First-principles data

Calculations on hcp scandium in No. 194 with r2SCAN (remark: without LO-TO splitting) yield a highest optical phonon frequency at Γ of 236 cm^-1. In experiments on Sc (P63/mmc), the highest zone-centre phonon is 230.5 cm⁻¹ (inelastic neutron scattering).
Calculations on trigonal BiGa2N3 in No. 156 with PET-OMat-S (machine-learned potential) (remark: without LO-TO splitting) yield a highest optical phonon frequency at Γ of 655 cm^-1.
With r2SCAN+rVV10, we obtain for 1T-stannic selenide (remark: without LO-TO splitting) a highest optical phonon frequency at Γ of 251 cm^-1.
With PBEsol, we obtain for cubic Au3Sn in No. 225 (on the lattice of Au3Pb) (remark: without LO-TO splitting) a highest optical phonon frequency at Γ of 93 cm^-1.
With MACE-MPA-0 (machine-learned potential), we obtain for Mg6CdZnO8 in Cmmm (remark: without LO-TO splitting) a highest optical phonon frequency at Γ of 560 cm^-1.
With PBE, we obtain for trigonal ordered Mg0.5Zn0.5O in No. 156 (-1% biaxial strain in the (0001) plane) (remark: without LO-TO splitting) a highest optical phonon frequency at Γ of 524 cm^-1.
Calculations on trigonal Al2AsBi in No. 156 with PBE+D3(BJ) (remark: without LO-TO splitting) yield a highest optical phonon frequency at Γ of 354 cm^-1.
With PBEsol, we obtain for LiNbO3-type magnesium titanium trioxide in No. 161 (remark: without LO-TO splitting) a highest optical phonon frequency at Γ of 781 cm^-1. Experiment gives MgTiO3 (R-3) a highest zone-centre phonon of 714 cm⁻¹ (powder, 293 K, Raman spectroscopy).
Calculations on tetragonal ZrSi5N8 in No. 82 with PET-MAD-S 1.6 (machine-learned potential) (remark: without LO-TO splitting) yield a highest optical phonon frequency at Γ of 991 cm^-1.
Calculations on 1T-platinum(IV) selenide in No. 164 with optB88-vdW (remark: without LO-TO splitting) yield a highest optical phonon frequency at Γ of 217 cm^-1.
Calculations on trigonal NbMoN2 in No. 156 with SevenNet-l3i5 (machine-learned potential) (remark: without LO-TO splitting) yield a highest optical phonon frequency at Γ of 730 cm^-1.
With PBEsol, we obtain for orthorhombic KLaTi2O6 in No. 38 (-0.5% biaxial strain in the (001) plane) (remark: without LO-TO splitting) a highest optical phonon frequency at Γ of 753 cm^-1.